Calculated properties

cooperite (PtS) / rev-vdW-DF2 / cell volume per atom: 18.9 Å³/atom [experiment: volume 18.36 Å³/atom (diffraction)]
BiTeBr (P6₃mc) / rev-vdW-DF2 / cell volume per atom: 35.1 Å³/atom
ScAuGe (F4̄3m) / r²SCAN / cell volume per atom: 20.2 Å³/atom [experiment: ScAuGe (P63mc): volume 18.34 Å³/atom (diffraction)]
OsOI₂ (Immm) / vdW-DF-cx / cell volume per atom: 23.8 Å³/atom
Sn₄Ge₇Si (P3m1), -3% isotropic strain within the (0001) plane / MACE-MPA-0 (machine-learned potential) / cell volume per atom: 25.8 Å³/atom
TlAsF₆ (R3̄) / HSE06 / cell volume per atom: 16.9 Å³/atom
Fe₂Sb₂O₇ (C2/m) / GGA-PBEsol (remark: not the ground state) / cell volume per atom: 13.8 Å³/atom
AlGe₂Sb (I4̄2d) / r²SCAN / cell volume per atom: 26.4 Å³/atom
Sc₂BAlN₄ (P3m1) / SevenNet-0 (machine-learned potential) / cell volume per atom: 11.5 Å³/atom
Ti₂Rh (I4/mmm), +0.5% isotropic strain within the (100) plane / HSE06 / cell volume per atom: 15.2 Å³/atom
K2NaBi (P63/mmc) / r²SCAN / cell volume per atom: 39.6 Å³/atom
Cs₂Ag₂ThS₄ (C2/m) / r²SCAN / cell volume per atom: 28.3 Å³/atom